Simulation summary

Task: estimate the r²SCAN result for monoclinic HfNiSi4 in C2/m, No. 12.
Answer: calculated VBM–CBM gap 0.0 eV

Task: estimate the PBE0 result for Ruddlesden–Popper Ba3Zr2O7.
Answer: calculated maximum gap around the Fermi energy 5.453 eV and calculated occupied-unoccupied gap 5.453 eV

Task: estimate the LDA result for the orthorhombic Ti2CuAl(110) surface in Pmmm, No. 47 (slab thickness = 4.6 Å) (remark: doubtful: it includes the strain energy of another functional's geometry).
Answer: E_surf 2.0 J/m²

Q: What does PBE+D3(BJ) give for trigonal Zn6S5Se in P3m1, No. 156?
A: The calculated maximum gap around the Fermi energy is 1.751 eV and the calculated occupied-unoccupied gap is 1.751 eV.

Task: estimate the r²SCAN result for a sheet of β-HfNI (1-layer).
Answer: IP 5.2 eV

Q: What does BLYP give for the (010) surface of Ta2NbCN2 in Amm2 (13.7 Å film)?
A: The work function is 3.8 eV.

Q: What does GGA-PBEsol give for scheelite-type CaMoO4?
A: The lattice constant a is 5.210 Å, the c is 11.31 Å, the crystallographic density D_x is 4.329 g/cm^3, the mean distance to the closest neighbouring atom is 1.887 Å and the shortest interatomic distance d_min is 1.780 Å.
Experiment gives it a = 5.226, c = 11.43 Å (scheelite, 298 K, X-ray diffraction) and a density of 4.256 g/cm³ (scheelite, 298 K, X-ray diffraction).

Task: estimate the r²SCAN result for a neutral Ti vacancy (site 2 of 2) in ZrTi3O8 in Cmmm (24-atom cell, from the pure elements).
Answer: E_form 16.3 eV

Task: estimate the optB88-vdW result for the (001) surface of TiO2 in Pnma (18.0 Å film).
Answer: IP 6.6 eV
As measured, TiO2 (P42/mnm) has an ionisation energy of 7.57 eV (single crystal, (001) face, UPS work function plus XPS valence-band edge).

Q: What does HSE06@PBE give for the α-PbF2(001) surface (slab thickness = 3.8 Å)?
A: The IP is 7.6 eV.

Task: estimate the GGA-PBEsol result for monoclinic PdPt3Ge2Si2 in Pm, No. 6.
Answer: volume per atom 15 Å^3/atom

Q: What does r²SCAN give for an As-on-Si substitution in orthorhombic TiGeSi in F222, No. 22 (1 in every 12 substituted)?
A: The energy of substitution is -0.2 eV.